DFT results

Within MACE-MPA-0 (machine-learned potential), Hf2LaCsO6 (space group P4/mmm) is found to have a stiffness matrix element C44 of 80.47 GPa, a Poisson's ratio νH in the Hill approximation of 0.275, a polycrystalline longitudinal sound velocity of 5.895 km s⁻¹, a polycrystalline shear wave velocity of 3.285 km s⁻¹ and a θD from the mean sound velocity of 446.7 K.

Pt (space group Fm-3m) was studied in vdW-DF-C09, where its stiffness matrix element C44 equals 71.62 GPa, its Poisson's ratio νH in the Hill approximation equals 0.405, its polycrystalline longitudinal sound velocity equals 4.074 km s⁻¹, its polycrystalline shear wave velocity equals 1.631 km s⁻¹ and its θD from the mean sound velocity equals 222.4 K. When it is measured, the C44 is 76.5 GPa (fcc), the Poisson's ratio is 0.38 (polycrystal, 295 K), the longitudinal speed of sound is 4.08 km/s (polycrystal), the transverse speed of sound is 1.73 km/s (293 K) and the Debye temperature is 230 K (approximate value).

Al3AsSb2 (space group P3m1) was studied in PET-OMat-S (machine-learned potential), where its stiffness matrix element C44 equals 25.67 GPa, its Poisson's ratio νH in the Hill approximation equals 0.259, its calculated Vickers hardness (empirical relation) equals 4.573 GPa, its polycrystalline longitudinal sound velocity equals 4.853 km s⁻¹, its polycrystalline shear wave velocity equals 2.766 km s⁻¹ and its θD from the mean sound velocity equals 301.7 K.

fcc palladium was studied in GGA-PBE, where its stiffness matrix element C44 equals 66.90 GPa. When Pd (Fm-3m) is measured, the C44 is 71.7 GPa (single crystal, 300 K, adiabatic).

Mo3Nb (space group R-3m) was studied in MACE-MPA-0 (machine-learned potential), where its stiffness matrix element C44 equals 133.0 GPa, its Poisson's ratio νH in the Hill approximation equals 0.343, its polycrystalline longitudinal sound velocity equals 6.597 km s⁻¹, its polycrystalline shear wave velocity equals 3.225 km s⁻¹ and its θD from the mean sound velocity equals 425.5 K.

Within PET-OMat-S (machine-learned potential), AlCu2Pt (space group R-3m) is found to have a stiffness matrix element C44 of 49.12 GPa, a Poisson's ratio νH in the Hill approximation of 0.333, a polycrystalline longitudinal sound velocity of 4.669 km s⁻¹, a polycrystalline shear wave velocity of 2.335 km s⁻¹ and a θD from the mean sound velocity of 326.1 K.

Within PET-OMAD-S (machine-learned potential), Ga4PBi2Sb (space group I-42m) is found to have a stiffness matrix element C44 of 32.14 GPa, a Poisson's ratio νH in the Hill approximation of 0.287, a polycrystalline longitudinal sound velocity of 3.582 km s⁻¹, a polycrystalline shear wave velocity of 1.959 km s⁻¹ and a θD from the mean sound velocity of 215.5 K.

ZnHgSTe (space group R3m) was studied in PET-OMat-S (machine-learned potential), where its stiffness matrix element C44 equals 16.01 GPa.

Within GFN1-xTB (tight binding), Ga4PAs2Sb (space group I-42m) is found to have a stiffness matrix element C44 of 37.54 GPa, a Poisson's ratio νH in the Hill approximation of 0.289, a calculated Vickers hardness (empirical relation) of 4.425 GPa, a polycrystalline longitudinal sound velocity of 4.496 km s⁻¹, a polycrystalline shear wave velocity of 2.450 km s⁻¹ and a θD from the mean sound velocity of 279.3 K.

Within EAM (force field), CuTi (space group P6_3/mmc) (remark: doubtful: it relaxed to a cell whose proportions differ from the given one's by over 8%) is found to have a stiffness matrix element C44 of 35.73 GPa, a Poisson's ratio νH in the Hill approximation of 0.353, a polycrystalline longitudinal sound velocity of 4.727 km s⁻¹, a polycrystalline shear wave velocity of 2.250 km s⁻¹ and a θD from the mean sound velocity of 305.3 K. When Cu0.5Ti0.5 (alloy, amorphous) is measured, the Debye temperature is 326 K (calorimetric, melt-spun ribbon, from low-temperature T^3 term, pulse calorimetry). When CuTi (amorphous) is measured, the Poisson's ratio is 0.36 (293 K).

Within PET-OMat-S (machine-learned potential), Hg2BaP2 (space group P-3m1) is found to have a stiffness matrix element C44 of 10.45 GPa, a Poisson's ratio νH in the Hill approximation of 0.324, a polycrystalline longitudinal sound velocity of 3.069 km s⁻¹, a polycrystalline shear wave velocity of 1.566 km s⁻¹ and a θD from the mean sound velocity of 175.2 K.

Within rigid-ion Morse (force field), Zn2Mg5O7 (space group I4/mmm) is found to have a stiffness matrix element C44 of 109.9 GPa.